optB86b-vdW gives hexagonal Zn3S2Se (P6_3mc) (at p = 2 GPa) a calculated band gap of 1.59 eV. LDA gives trigonal Sn3MoS7Te (P3m1) a density of states within about 0.4 eV of the Fermi level of 0.407 states/eV per atom. PBEsol gives rhombohedral CdNaI3 (R-3) (biaxial ε∥ = -1%, (0001) plane) an electron effective mass of 0.25 electron masses. Experiment gives FeCaOSe (Cmc21) an ordered moment of 3.52 μB (for Fe, 5 K, powder neutron diffraction). WC gives monoclinic FeCaOSe (P2_1) a largest spin moment on one atom of 3.334 μB. r2SCAN+rVV10 predicts that monoclinic VTiZrHfS8 (P2/m) has a mean distance from the V site to its 6 nearest neighbours of 2.417 Å. mTASK gives rhombohedral Pb4CdS4Se (R3m) (+2.25% uniaxial strain parallel to [11-20]) a hole mass (harmonic mean over directions) of 0.273 m_e. HSE06+D3 predicts that monoclinic C8H6Te2 (P2_1/c) (remark: doubtful) has a hole mass (harmonic mean over directions) of 1.468 m_e. HSE12s gives AuPd2SnBi (P3m1) a density of states within about 0.2 eV of the Fermi level of 0.302 states/eV per atom.